Computed values

## NbVO4 (P-421m), spins ferromagnetic
AM05 results
net spin moment: 0.33 μB per atom

## SnCa2PI3 (P4/mmm)
PET-OMat-S (machine-learned potential) results
c44: 10.48 GPa
Poisson's ratio (Voigt–Reuss–Hill average): 0.279
polycrystalline P-wave velocity: 3.598 km/s
isotropic aggregate V_S: 1.993 km/s
θ_D from elastic constants: 203.0 K

## ordered Sn0.5Si0.5O2 (Cc)
MACE-MPA-0+D3(BJ) (machine-learned potential) results
remark: without LO-TO splitting
highest optical phonon frequency at Γ: 1030 1/cm

## NiLiO6Cl (P312), +2% biaxial strain in the (11-20) plane, other dimensions held
DFT-PBE results
mean nearest-neighbor separation: 1.777 Å
shortest center-to-vertex distance in the Li coordination polyhedron: 2.255 Å
distance from lithium to the furthest atom in its first coordination sphere: 2.302 Å

## VTaTi2Si4 (Pmm2)
SevenNet-0 (machine-learned potential) results
remark: doubtful: it relaxed to a cell whose proportions differ from the given one's by over 8%
bulk modulus B: 169 GPa

## RuCoAl2 (I4/mmm), +2% uniaxial strain along [100]
SCAN results
volume per atom: 12.4 Å³ per atom

## Sn2N2S (P63/mmc)
DFT-PBEsol results
remark: without LO-TO splitting
highest optical phonon frequency at Γ: 569 1/cm

## ordered Hf0.5Zr0.5WCr (Imm2), +0.8% uniaxial strain along [010]
SevenNet-0 (machine-learned potential) results
E_strain: 0.530 meV/atom
tension-positive uniaxial stress: 1.252 GPa

## AuSn2 (Pbca), -0.75% biaxial strain in the (001) plane
PET-MAD-S 1.6 (machine-learned potential) results
volume per atom: 25.0 Å³ per atom
measured: unstrained AuSn2 (Pbca): volume = 23.88 Å³/atom (diffraction)

## RbKCuBr4 (I-4m2)
PET-OMat-S (machine-learned potential) results
remark: without LO-TO splitting
highest optical phonon frequency at Γ: 214 1/cm

## SnSi6Ge7 (C2), +1% biaxial strain in the (100) plane, other dimensions held
GFN1-xTB (tight binding) results
E_strain: 2.476 meV/atom
average in-plane normal stress (+ tensile, − compressive): 1.635 GPa

## Ag2LiH6 (P321)
DFT-PBEsol results
density of states within about 0.2 eV of the Fermi energy: 0.121 states/eV per atom

## AlScYN3 (Imm2)
DFT-PBE results
harmonic average of the effective mass of holes over crystal directions: 0.388 m₀

## nickel bromide (NiBr2), 2D slab
DFT-PBEsol results
calculated bandgap energy: 0.62 eV

## zirconium nitride bromide (ZrNBr) (Pmmn), +1.6% biaxial strain in the (001) plane
PBE+D3(BJ) results
remark: doubtful
conduction-band effective mass: 0.44 m₀

## Zn2FeW (P4/mmm)
PET-OMat-S (machine-learned potential) results
c11: 339.5 GPa
c12: 55.40 GPa
c13: 107.4 GPa
c33: 185.6 GPa
c44: 83.97 GPa